Computed values

crystal & symmetry & case & theory & remark & result & experimental value \\
\hline
B2 YbZn & Pm-3m & - & DFT (r2SCAN) & - & cell volume per atom 22.3 Å3/atom & volume = 23.90 Å³/atom (diffraction) \\
AgAl₂PSe₂ & I-4m2 & temperature: 300, doping: 19 & r²SCAN's bands with HSE06's correction to the gap (with spin-orbit coupling) & - & computed E_g with SOC (negative values indicate band overlap) 2.19 eV & - \\
YAgCdP₂ & P3m1 & - & r²SCAN+rVV10 & - & static k value 25.3 & - \\
ThNbN₃ & R3m & - & DFT (r2SCAN) & - & heat of formation -1.47 eV per atom & - \\
NbI₄Br & Pmmn & - & hybrid DFT (HSE06) & - & computed bandgap 1.82 eV & - \\
CsBa₂Ta₃O₁₀ & P4/mmm & - & DFT (r2SCAN) & - & electron density-of-states effective mass 0.86 m0; electron effective mass in the lightest direction 0.30 m0; vertical energy gap from the conduction band edge to the next band up 0.72 eV; hole density-of-states effective mass 3.62 m0; effective hole mass m_h* along the direction of smallest mass 1.32 m0; energy separation to the next band at the valence band maximum 0.00 eV & - \\
LiCuO₂ & P2₁/c & - & r²SCAN+rVV10 & - & density 4.88 g cm⁻³; energy above the convex hull of competing phases -69 meV per atom; energy of cohesion 4.18 eV per atom & - \\
YRu2Si2 & I4/mmm & - & PBEsol, quasi-harmonic to first order & - & thermal pressure coefficient αK_T at 300 K (PBEsol) 3.27 MPa/K; a-axis thermal expansion coefficient at 300 K (PBEsol) 5.2 ppm/°C; PBEsol thermal expansion coefficient of lattice parameter b at T = 300 K 5.2 ppm/°C; axial thermal expansivity in the c direction at 300 K from DFT-PBEsol 9.9 ppm/°C & - \\
NaTa(BO₃)₂ & R-3 & gap: G0W0, wavelength: 589, thickness: 500 & an independent-particle absorption spectrum (r²SCAN, shifted to G0W0's gap) & - & computed absorption onset relative to the band gap 0.34 eV; n at 589 nm 1.77; optical anisotropy Δn (589 nm) 0.108 & - \\
KVO3·H2O & P1 & - & hybrid DFT (HSE06) & - & computed min. direct gap 4.71 eV & - \\
KAsF₆ & P312 & - & r²SCAN+rVV10 & - & magnetic moment 0.00 Bohr magnetons per atom & - \\
Ti₂SiAs₃ & P-4m2 & - & DFT-PBE & - & heat of formation -0.62 eV per atom & - \\
Ba₃Ga₃Ge₂TaO₁₄ & P321 & - & DFT (r2SCAN) & - & cell volume per atom 14.7 Å3/atom & - \\
SrGa2O4 & Pnma & - & DFT (r2SCAN) & - & magnetic moment 0.00 Bohr magnetons per atom & - \\
SrMg₂As₂ & P-3m1 & - & HSE06, of the electrons alone, at long wavelengths & - & linear birefringence 0.019; RI 2.740 & - \\
Sr₂AgAs₂H & P3m1 & - & r²SCAN with independent particles and r²SCAN's gap, where absorption reaches 1 per μm & - & threshold energy hν for an absorption coefficient of 1 per micron 0.33 eV & - \\
orthorhombic InS & - & - & r²SCAN+rVV10 & - & cell volume per atom 23.7 Å3/atom & volume = 23.29 Å³/atom (diffraction) \\
alpha-SnSe & - & - & hybrid DFT (HSE06) & - & computed bandgap 0.36 eV & band gap = 0.9 eV (orthorhombic) \\
KGeSiH & C2/m & - & DFT (r2SCAN) & - & cell volume per atom 20.8 Å3/atom & - \\
KSrBi₂O₆ & I-42m & - & DFT (r2SCAN) & - & density 7.09 g cm⁻³; energy above the convex hull of competing phases 16 meV per atom; energy of cohesion 4.06 eV per atom; electronic DOS g(E_F) 0.09 per eV per atom & - \\
Ba₃ReN₄F & I4/mcm & - & DFT (r2SCAN) & - & density 6.81 g cm⁻³; energy above the convex hull of competing phases -140 meV per atom; energy of cohesion 5.33 eV per atom & - \\
ZrNiBi & F-43m & - & DFT (r2SCAN) & - & computed bandgap 0.00 eV & - \\
V2O3(SO4)2 & P21/c & - & DFT (r2SCAN) & without LO-TO splitting & ω_max(Γ) 1247 1/cm & - \\
K₂Ca₂NF₃ & R-3m & - & G0W0@r²SCAN & - & smallest direct energy gap from single-shot GW with r²SCAN orbitals and eigenvalues 3.39 eV; lowest direct bandgap relative to the fundamental bandgap (one-shot GW from r2SCAN) 0.00 eV & - \\
Nb₃Se₅Br₇ & P2₁/m & - & r²SCAN+rVV10 & - & heat of formation -0.92 eV per atom & - \\
HgGa₄As₄Se & R3m & - & r²SCAN+rVV10 & - & electron density-of-states effective mass 0.05 m0; electron effective mass in the lightest direction 0.05 m0; electron effective mass in the heaviest direction 0.05 m0; vertical energy gap from the conduction band edge to the next band up 0.63 eV; hole density-of-states effective mass 1.06 m0; effective hole mass m_h* along the direction of smallest mass 0.33 m0 & - \\
Hf₄Sn₃B₄ & P-6m2 & - & DFT (r2SCAN) & - & cell volume per atom 15.7 Å3/atom & - \\
HgMnBr₄ & R-3m & - & r²SCAN+U+rVV10 & - & cell volume per atom 28.2 Å3/atom & - \\
Ca₄Sb₃ & I-43d & - & DFT (r2SCAN) & - & cell volume per atom 30.3 Å3/atom & - \\
Na₅Sr₄Nb₇O₂₄ & R3 & - & G0W0@r²SCAN & - & computed minimum direct gap minus fundamental gap from G0W0, excluding exciton binding 0.03 eV & - \\
TiPd₃Cd₂H & P4/mmm & - & DFT-PBEsol & - & density 10.06 g cm⁻³; electronic DOS g(E_F) 0.49 per eV per atom & - \\
Nb₃SnH & Ama2 & - & r²SCAN with spin-orbit coupling & - & average band spin splitting at the Fermi energy calculated with r2SCAN 15 meV & - \\